DFT results

Zr₅NbC₆ in C2/m, no. 12
functional: r2SCAN
magnetic moment per atom: 0.00 μ_B/atom

thortveitite (Sc₂Si₂O₇) in C2/m, no. 12
functional: r2SCAN
magnetic moment per atom: 0.00 μ_B/atom

Ba2(O2)F2 in C2/m
functional: r2SCAN+rVV10
magnetic moment per atom: 0.00 μ_B/atom

DyNiZn in Pnma, no. 62
functional: r2SCAN
remark: 4f moments left out
magnetic moment per atom: 0.00 μ_B/atom

CoZn₃ in P6₃/mmc, no. 194
functional: r2SCAN
magnetic moment per atom: 0.00 μ_B/atom

ZnRuO4 in Cmmm
functional: r2SCAN
magnetic moment per atom: 0.00 μ_B/atom

MnAlGe in Fdd2, no. 43
functional: r2SCAN
magnetic moment per atom: 0.00 μ_B/atom
expt.: MnAlGe (P4/nmm): net moment 0.567 μB/atom (extrapolated to 0 K, by magnetisation measurements, on a single crystal)

Pd2HfGa in P63/mmc
functional: r2SCAN
magnetic moment per atom: 0.00 μ_B/atom

Li₂Sr₃Sc₂O₅S₂ in I4/mmm, no. 139
functional: r2SCAN
magnetic moment per atom: 0.00 μ_B/atom

Cd₂Si₂As₃P in C2, no. 5
functional: HSE06
magnetic moment per atom: 0.00 μ_B/atom

Ti3Tc2Sn in P-3m1
functional: r2SCAN
magnetic moment per atom: 0.00 μ_B/atom

Pt5SiSb in P4/mmm
functional: r2SCAN
magnetic moment per atom: 0.00 μ_B/atom

CaCdZn₂Te₄ in I4̄2m, no. 121
functional: r2SCAN+rVV10
magnetic moment per atom: 0.00 μ_B/atom

Sc₂Au₂Sn in P4/mbm, no. 127
functional: r2SCAN
magnetic moment per atom: 0.00 μ_B/atom

Sc₄SbTe₃ in P6₃/mmc, no. 194
functional: r2SCAN
magnetic moment per atom: 0.00 μ_B/atom

LaPdPt3B in P6/mmm
functional: r2SCAN
magnetic moment per atom: 0.00 μ_B/atom